Calculated properties

delta-MoN (P63mc), -0.8% biaxial strain in the (0001) plane | optB86b-vdW | density of states within about 0.4 eV of the Fermi level 0.393 states/eV per atom
1T'-molybdenum ditelluride | LDA | density of states within about 0.4 eV of the Fermi level 0.379 states/eV per atom
SnMoSe4 (Imma, No. 74) | RPBE | density of states within about 0.4 eV of the Fermi level 0.540 states/eV per atom
Ni2Hf3Si3 (Cmcm, No. 63), (010) biaxial strain, ε = +1.6% | WC | density of states within about 0.4 eV of the Fermi level 0.541 states/eV per atom
MoW2NbS8 (P3m1, No. 156), (0001) biaxial strain, ε = -1% | GFN1-xTB (tight binding) (remark: doubtful: it relaxed to a cell whose proportions differ from the given one's by over 8%) | density of states within about 0.4 eV of the Fermi level 0.262 states/eV per atom | energy relative to the unstrained cell 2.068 meV/atom | mean in-plane stress, positive in tension -2.100 GPa
VWSe4 (P-3m1, No. 164) | PBE+D3(BJ) | density of states within about 0.4 eV of the Fermi level 0.277 states/eV per atom | spin polarisation near the Fermi level -19.14 % | largest spin moment on one atom 0.845 μB
Ti3SiSe8 (C2/m, No. 12) | r2SCAN+rVV10 | density of states within about 0.4 eV of the Fermi level 0.281 states/eV per atom
TaSiC2 (P3m1, No. 156), (0001) biaxial strain, ε = +1% | PBE | density of states within about 0.4 eV of the Fermi level 0.332 states/eV per atom | energy relative to the unstrained cell 2.961 meV/atom | mean in-plane stress, positive in tension 3.910 GPa
Fe2Sr3O5Br2 (I4/mmm, No. 139) | LDA | density of states within about 0.4 eV of the Fermi level 0.404 states/eV per atom | spin polarisation near the Fermi level -31.53 % | largest spin moment on one atom 2.857 μB; vs experiment: ordered moment = 4.08 μB (for Fe, 4 K, neutron powder diffraction)
V3Nb2ZrN6 (P3m1, No. 156), uniaxial ε_[0001] = +2%, ε⊥ = 0 | PBE | density of states within about 0.4 eV of the Fermi level 0.403 states/eV per atom | energy relative to the unstrained cell 7.171 meV/atom | uniaxial stress, positive in tension 11.84 GPa
Co11HfY (Imm2, No. 44), applied [001]–[010] shear of +1.12% | PBEsol | density of states within about 0.4 eV of the Fermi level 1.224 states/eV per atom | spin polarisation near the Fermi level -55.12 % | largest spin moment on one atom 1.620 μB | energy relative to the unstrained cell 0.255 meV/atom | shear stress 0.590 GPa
WNbS4 (P-3m1, No. 164) | SCAN (remark: doubtful) | density of states within about 0.4 eV of the Fermi level 0.340 states/eV per atom
Ni6Co3FeMn2 (Pmm2, No. 25), (001) biaxial strain, ε = +1.6% | PBE | density of states within about 0.4 eV of the Fermi level 1.083 states/eV per atom | spin polarisation near the Fermi level -22.05 % | largest spin moment on one atom 3.106 μB | energy relative to the unstrained cell 3.810 meV/atom | mean in-plane stress, positive in tension 3.383 GPa
ReMo2TaS8 (Pmm2, No. 25) | vdW-DF-C09 | density of states within about 0.4 eV of the Fermi level 0.369 states/eV per atom
AlTa3C2 MAX phase, uniaxial [0001] strain of +1% | LAK | density of states within about 0.4 eV of the Fermi level 0.153 states/eV per atom
ordered Sb2Se0.75Te0.25 (P3m1, No. 156), (0001) biaxial strain, ε = -3.6% | SCAN | density of states within about 0.4 eV of the Fermi level 0.385 states/eV per atom
VHf2N3 (P-3m1, No. 164) | LDA | density of states within about 0.4 eV of the Fermi level 0.488 states/eV per atom
SbBAs2 (P3m1, No. 156) | rev-vdW-DF2 | density of states within about 0.4 eV of the Fermi level 0.290 states/eV per atom
LaCo5 (Cccm), -1.2% uniaxial strain along [010] | LDA (remark: doubtful) | density of states within about 0.4 eV of the Fermi level 1.531 states/eV per atom | spin polarisation near the Fermi level -47.06 %
nickel germanide (Pnma, No. 62), in the RhGe lattice | PBEsol | density of states within about 0.4 eV of the Fermi level 0.420 states/eV per atom
ZrW3S4Te4 (P3m1, No. 156) | PBE+D3(BJ) | density of states within about 0.4 eV of the Fermi level 0.286 states/eV per atom
Pb3P2As4Cl4 (P3m1, No. 156) | optB88-vdW | density of states within about 0.4 eV of the Fermi level 0.253 states/eV per atom
NbO2 (Pbcn) | PBEsol | density of states within about 0.4 eV of the Fermi level 0.545 states/eV per atom
Al3Ag3N2F6 (P-4m2, No. 115), at a pressure of 8 GPa | LDA | density of states within about 0.4 eV of the Fermi level 0.176 states/eV per atom
Al6CoRh5 (Cmmm, No. 65) | PBE (remark: doubtful) | density of states within about 0.4 eV of the Fermi level 0.329 states/eV per atom
PbAg2GeS4 (Aem2, No. 39) | PBE | density of states within about 0.4 eV of the Fermi level 0.123 states/eV per atom
copper peroxide (Fd-3m, No. 227) | LDA | density of states within about 0.4 eV of the Fermi level 1.103 states/eV per atom | largest spin moment on one atom 0.000 μB
WVN2 (C2/c) | r2SCAN | density of states within about 0.4 eV of the Fermi level 0.457 states/eV per atom
Al4Fe2Be5 (C2/m, No. 12), (001) plane strained biaxially by +2.4%, remaining dimensions unchanged | PBEsol | density of states within about 0.4 eV of the Fermi level 0.390 states/eV per atom
ordered MoS0.8Se1.2 (P-3m1, No. 164), in the Sn5S4Se6 lattice | rev-vdW-DF2 | density of states within about 0.4 eV of the Fermi level 1.270 states/eV per atom | spin polarisation near the Fermi level 1.99 % | largest spin moment on one atom 0.379 μB
AlCuAg2 (C2/c, No. 15) | PBEsol+D3 | density of states within about 0.4 eV of the Fermi level 0.272 states/eV per atom
Pt3TaSSe7 (P3m1, No. 156) | LDA | density of states within about 0.4 eV of the Fermi level 0.338 states/eV per atom